Calculated properties

La$_6$Sn$_3$O$_2$ (lanthanum tin oxide) (space group No. 139), (001) surface; r2SCAN (remark: on (001), next to La and Sn, at a higher saddle than the lowest, with the bond at 1.90 Å); energy of the N$_2$ dissociation transition state with the r2SCAN functional: 0.756 eV
Zr$_4$GaC$_2$ (zirconium gallium carbide) (space group No. 194), (20$\bar{2}$1) surface; r2SCAN; surface formation energy: 1.94 J/m2
Cu$_4$Sn$_7$S$_{16}$ (copper tin sulfide) (space group No. 166); r2SCAN+rVV10; mean atomic volume: 21.1 Å^3/atom
TlV$_3$O$_8$ (thallium vanadium oxide) (space group No. 11), (001) surface; r2SCAN; ionization potential (IP): 6.81 eV
Nb-Be-Ga compound Nb$_3$Be$_3$Ga$_2$ (space group No. 63), (130) surface; r2SCAN; workfunction: 4.50 eV
Na$_3$MoCl$_6$ (sodium molybdenum chloride) (space group No. 163); r2SCAN+rVV10; ΔH$_f$: -1.79 eV atom⁻¹
LaMo5O8 (space group P21/c), (011) surface; r2SCAN (remark: on (011), next to La, Mo and O); dissociative chemisorption energy of H$_2$ with fragments on neighbouring sites at the r²SCAN level: -0.78 eV
Sc2C (space group P-3m1); r2SCAN, for its lowest face; E$_{surf}$: 0.97 J/m2; work function Φ: 3.77 eV
SrCa3Sn4O12 (space group Pm), (010) surface; r2SCAN; surface formation energy: 1.35 J/m2
Ba8Sr8Ca8Mo8O47S (space group Imm2); r2SCAN; mean atomic volume: 14.7 Å^3/atom
Fe$_2$GaO$_2$(BO$_3$) (space group No. 55); r2SCAN+U; mean atomic volume: 9.9 Å^3/atom
CaV$_2$O$_6$ (calcium vanadium oxide) (space group No. 12); HSE06 with spin-orbit coupling where it matters, over all directions; average electron effective mass: 6.15 m_e
Ba(BrO$_3$)$_2$ (space group No. 15); HSE06; mean atomic volume: 18.8 Å^3/atom; vs measured: volume = 17.99 Å³/atom (diffraction)
YCl (yttrium chloride) (space group No. 166); r2SCAN+D4; G-modulus: 13 GPa; Young's modulus: 33 GPa
Ta-Mn-Ir compound Ta$_2$Mn$_3$Ir (space group No. 194), (21$\bar{3}$0) surface; r2SCAN; surface formation energy: 2.61 J/m2
InPO4·H2O (space group P-1); HSE06; net magnetic moment μ: 0.00 μB per atom
Ba$_6$ZnHf(BO$_3$)$_6$ (space group No. 148); r2SCAN; theoretical E$_{gap}$: 5.01 eV
Bi3SbTe6 (space group P21/m), neutral Te vacancy; r2SCAN+rVV10; total magnetic moment difference (cell with one vacancy minus perfect cell): 0.00 Bohr magnetons
Ti-Pt compound TiPt$_2$ (space group No. 71), (110) surface; BEEF-vdW, on RPBE's structures; CO adsorption energy (BEEF-vdW): -1.27 eV
MgTa$_2$N$_3$ (magnesium tantalum nitride) (space group No. 71); r2SCAN; incompressibility: 293 GPa
Y-Zr-Pd-Al compound Y$_2$ZrPd$_3$Al$_3$ (space group No. 38), (102) surface; r2SCAN+rVV10; surface formation energy: 1.63 J/m2
EuMoO4 (space group I41/a), (114) surface; r2SCAN+U+rVV10; surface formation energy: 0.85 J/m2
Y-Ir-Cd compound YIrCd$_2$ (space group No. 63); r2SCAN; incompressibility: 93 GPa
Sr-Au-Sn compound Sr$_3$Au$_8$Sn$_3$ (space group No. 58), (001) surface; r2SCAN; workfunction: 3.76 eV
FeAlSi2 (space group Cmcm), dilute Cr solute; r2SCAN; enthalpy of solution of Cr: -0.09 eV; solution enthalpy ΔH$_{sol}$ of Cr at the solid solubility limit: 0.71 eV; change in crystal volume on incorporating a single chromium impurity: 3.3 Å^3
Cu$_2$Mg(PO$_4$)$_2$ (space group No. 1); r2SCAN+U+rVV10; net magnetic moment μ: 0.00 μB per atom
Mg$_{16}$FeCo$_{15}$Ge$_{16}$ (magnesium iron cobalt germanide) (space group No. 121); r2SCAN; net magnetic moment μ: 0.02 μB per atom
double perovskite LiBa$_2$ReO$_6$, (111) surface; r2SCAN+rVV10 (remark: about 1.1 eV more on a face of like energy); electron affinity χ from a semilocal functional: 2.57 eV; ionization potential (semilocal DFT): 4.86 eV
Th-Au-Al compound ThAuAl$_2$ (space group No. 63), (131) surface; r2SCAN; workfunction: 3.83 eV
Cu$_8$FeGa$_7$O$_{16}$ (copper iron gallium oxide) (space group No. 1); HSEsol; mean atomic volume: 11.5 Å^3/atom
Sr$_3$MoO$_6$ (strontium molybdenum oxide) (space group No. 148), interstitial Ga (Ga$_{\mathrm{i}}$); r2SCAN, against HSE06's band edges; min(E$_T$ − E$_V$, E$_C$ − E$_T$) for the deepest defect level: 1.35 eV
Cs-Na-Bi compound CsNa$_5$Bi$_2$ (space group No. 156); r2SCAN+rVV10; net magnetic moment μ: 0.00 μB per atom